Computed values

crystal; symmetry; system; functional; volume per atom [A^3/atom]; experiment
MgNaBO3; No. 15; -; r2SCAN; 10; volume 10.02 Å³/atom (295 K, diffraction)
In2Ti3; No. 166; -; r2SCAN; 19; -
Ba3NF3; No. 11; -; r2SCAN; 23; -
ordered CdSe0.5S0.5; No. 156; -; HSE06; 27; -
Zn2PdMg; No. 225; -; r2SCAN+rVV10; 15; -
CoLaN3; No. 100; -; r2SCAN; 12; -
GaV5C2; No. 63; non-spin-polarized; r2SCAN+rVV10; 12; -
NiGa2O4; Imma; -; r2SCAN; 10; -